Simulation summary

crystal  space group  method  remark  result  lab value
CoNi3  I4/mmm  r²SCAN  -  maximum local magnetic moment 1.97 μ_B; net magnetization 1.10 T; spin polarization ratio at the Fermi energy (absolute value) 76 %; energy change from FM to the most stable non-FM ordering 93 meV per magnetic atom  CoNi3 (alloy, Fm-3m): saturation moment per atom = 0.9625 μB (magnetic induction); CoNi3 (Fm-3m): ordered moment = 1.9 μB (for Co, neutron diffraction)
GaV5F24  P-1  r2SCAN+rVV10  -  maximum local magnetic moment 0.73 μ_B; net magnetization 0.00 T; energy change from FM to the most stable non-FM ordering -4 meV per magnetic atom  -
Dy6H  P-31m  r²SCAN  4f moments left out; the magnetic order is undecided  maximum local magnetic moment 0.13 μ_B; net magnetization 0.19 T; spin polarization ratio at the Fermi energy (absolute value) 22 %  -
BaSrCoUO6  P-1  r2SCAN+U  -  maximum local magnetic moment 2.61 μ_B; net magnetization 0.00 T; energy change from FM to the most stable non-FM ordering -1 meV per magnetic atom  -